Simulation summary

SnBe₂SiP₄ (No. 82) was studied in r²SCAN+rVV10, where its bulk modulus equals 90 GPa.

Within DFT (r2SCAN), Ga₂RuMg₃ (No. 71) is found to have a bulk modulus of 78 GPa.

Within DFT (r2SCAN), TiW2Co9 (R-3m) is found to have a bulk modulus of 268 GPa.

Within DFT (r2SCAN), AlPtSi (No. 216) is found to have a bulk modulus of 165 GPa.

X2-Lu₂SiO₅ was studied in r²SCAN+rVV10, where its bulk modulus equals 102 GPa. When it is measured, the bulk modulus is 113 GPa (polycrystal, 295 K, impulse excitation).

Within DFT (r2SCAN), GaCo₃Ce₂ (No. 194) is found to have a bulk modulus of 87 GPa.

Within r²SCAN+U, Ba₄HgFe₃S₈O₃₂ (No. 147) is found to have a bulk modulus of 40 GPa.

Within DFT (r2SCAN), ZnAl2Ge3Te3 (C2/m) is found to have a bulk modulus of 26 GPa.